PBEsol run on Ni20Pd3B6 in Fm-3m finished: volume per atom = 9.8 Å³/atom
r2SCAN run on Be3 P2 in #115 finished: volume per atom = 13.1 Å³/atom
r2SCAN+U+rVV10 run on Cs1 F4 Mn1 in #127 finished: volume per atom = 16.1 Å³/atom [measured: Cs1 F4 Mn1 (P4/nmm): volume = 16.66 Å³/atom (diffraction)]
r2SCAN run on Li1 N1 O1 Th1 in #166 finished: volume per atom = 13.9 Å³/atom